{"compound": "wurtzstannite copper cadmium germanium sulfide", "method": "Boltzmann equation in r²SCAN", "share of the lattice thermal conductivity that is tunnelling between modes at 300 K by the Boltzmann equation in r2SCAN [%]": 2.76, "ratio of the best direction's lattice thermal conductivity to the worst's at 300 K by the Boltzmann equation in r2SCAN": 1.29, "lattice thermal conductivity in its worst direction at 300 K by the Boltzmann equation in r2SCAN [W/(m K)]": 3.77, "mean width of the phonons, as a share of their frequency, at 300 K by the Boltzmann equation in r2SCAN [%]": 2.72, "mean lattice thermal conductivity at 300 K by the Boltzmann equation in r2SCAN [W/(m K)]": 4.46}
{"compound": "chalcopyrite zinc tin phosphide", "space_group": "I-42d", "method": "Boltzmann equation in r²SCAN", "share of the lattice thermal conductivity that is tunnelling between modes at 300 K by the Boltzmann equation in r2SCAN [%]": 0.45, "ratio of the best direction's lattice thermal conductivity to the worst's at 300 K by the Boltzmann equation in r2SCAN": 1.02, "lattice thermal conductivity in its worst direction at 300 K by the Boltzmann equation in r2SCAN [W/(m K)]": 37.85, "mean width of the phonons, as a share of their frequency, at 300 K by the Boltzmann equation in r2SCAN [%]": 0.36, "mean lattice thermal conductivity in r2SCAN at 300 K [W/(m K)]": 38.1, "experiment": "thermal conductivity = 4.2 W/(m K) (polycrystal, 300 K, flash thermal diffusivity)"}
{"compound": "HgCd2Te3", "space_group": "Cmc2_1", "method": "Boltzmann equation in r²SCAN+rVV10", "share of the lattice thermal conductivity that is tunnelling between modes at 300 K by the Boltzmann equation in r2SCAN [%]": 12.88, "ratio of the best direction's lattice thermal conductivity to the worst's at 300 K by the Boltzmann equation in r2SCAN": 1.24, "lattice thermal conductivity in its worst direction at 300 K by the Boltzmann equation in r2SCAN [W/(m K)]": 0.79, "mean width of the phonons, as a share of their frequency, at 300 K by the Boltzmann equation in r2SCAN [%]": 5.53, "mean lattice thermal conductivity at 300 K by the Boltzmann equation in r2SCAN [W/(m K)]": 0.86}
{"compound": "BeSiAsP", "space_group": "Cc", "method": "Boltzmann equation in r²SCAN", "share of the lattice thermal conductivity that is tunnelling between modes at 300 K by the Boltzmann equation in r2SCAN [%]": 0.09, "ratio of the best direction's lattice thermal conductivity to the worst's at 300 K by the Boltzmann equation in r2SCAN": 1.09, "lattice thermal conductivity in its worst direction at 300 K by the Boltzmann equation in r2SCAN [W/(m K)]": 73.36, "mean width of the phonons, as a share of their frequency, in r2SCAN at 300 K [%]": 0.3, "mean lattice thermal conductivity in r2SCAN at 300 K [W/(m K)]": 76.01}